First-principles data

Calculations on B20 PtAl (space group P213) with CHGNet 0.3.0 (machine-learned potential) yield a volume per atom of 14.9 Å³ per atom.
With GGA-PBEsol, we obtain for BaSbAs (space group P3m1) (remark: doubtful) an average vF of 6.376 10⁵ m/s and a c-axis resistivity scaling figure of merit (ρ0λ) of 202.8 10⁻¹⁶ Ω m².
Calculations on gamma′-GaNi₃ with LDA (VWN) yield a magnetic moment per atom of 0.12 μB per atom. When GaNi3 (Pm-3m) is measured, the saturation moment per atom is 0.122 μB (doped with 1 at.% Fe; printed per Fe atom, magnetization).
With HSE, we obtain for Ag2Zn (space group I4/mmm) a N(E) within ~0.2 eV of EF of 0.243 states/eV per atom and an average vF of 13.34 10⁵ m/s.
With r²SCAN, we obtain for In₂Ba (space group Imma) (remark: doubtful) an electrical resistivity at 300 K of 45.3 micro-ohm cm.
With r²SCAN, we obtain for In₄NPAs₂ (space group R3m) (+2% axial strain in the [1-100] direction) a cell parameter a of 4.142 angstrom, a c-axis length of 40.24 angstrom, a density of 5.530 g/cm³, an average nearest-neighbour interatomic distance of 2.441 angstrom, a shortest bond length from P to its first coordination sphere of 2.528 angstrom and a longest center-to-vertex distance in the P coordination polyhedron of 2.562 angstrom.
Calculations on V (space group Pm-3n) with SCAN yield a volume per atom of 13.3 Å³ per atom. Measurements on V (Im-3m) find a volume of 13.88 Å³/atom (diffraction).
Calculations on VAlO₄ (space group F-43m) with MACE-MPA-0 (machine-learned potential) yield a bulk modulus B0 of 94 GPa.
With rev-vdW-DF2, we obtain for SnPbSSe (space group R3m) (at a pressure of 2 GPa) (remark: doubtful: the gap is so narrow that the bands may be crossed or inverted) a theoretical smallest valence-to-conduction band gap at the same k-point of 0.076 eV.
Calculations on VTaGe (space group I4/mmm) with GGA-PBEsol yield a product of resistivity and electron mean free path, averaged over directions of 14.01 10⁻¹⁶ Ω m², a basal-plane ρλ of 14.47 10⁻¹⁶ Ω m², a c-axis resistivity scaling figure of merit (ρ0λ) of 13.18 10⁻¹⁶ Ω m², an energy relative to the P4/nmm phase of 12.70 meV atom⁻¹ and a polycrystalline Poisson's ratio ν (Hill average) of 0.339.
Calculations on TlNaSe₂S (space group Cm) with HSE yield a theoretical E_gap of 1.51 eV.
With AM05, we obtain for Pt3Ni2Au (space group P4/mmm) (at 7.5 GPa) a volume per atom of 13.4 Å³ per atom.
With mBEEF, we obtain for K₂RbI₃ (space group P-3m1) a hole effective mass (harmonic mean over directions) of 1.355 m_0.
With r2SCAN+D3(BJ)-ATM, we obtain for TlRbCs₂Cl₄ (space group I4/mmm) (-1% axial strain in the [001] direction) a volume per atom of 38.0 Å³ per atom.
With EAM (force field), we obtain for L21 AlTiZr₂ a volume per atom of 20.5 Å³ per atom.
With r²SCAN, we obtain for Pt₈Ta (space group I4/mmm) ([100] axis strained by +1.6%, remaining dimensions unchanged) a minimum optical phonon frequency ω_min at the Γ point (imaginary modes negative) of 78.11 cm-1.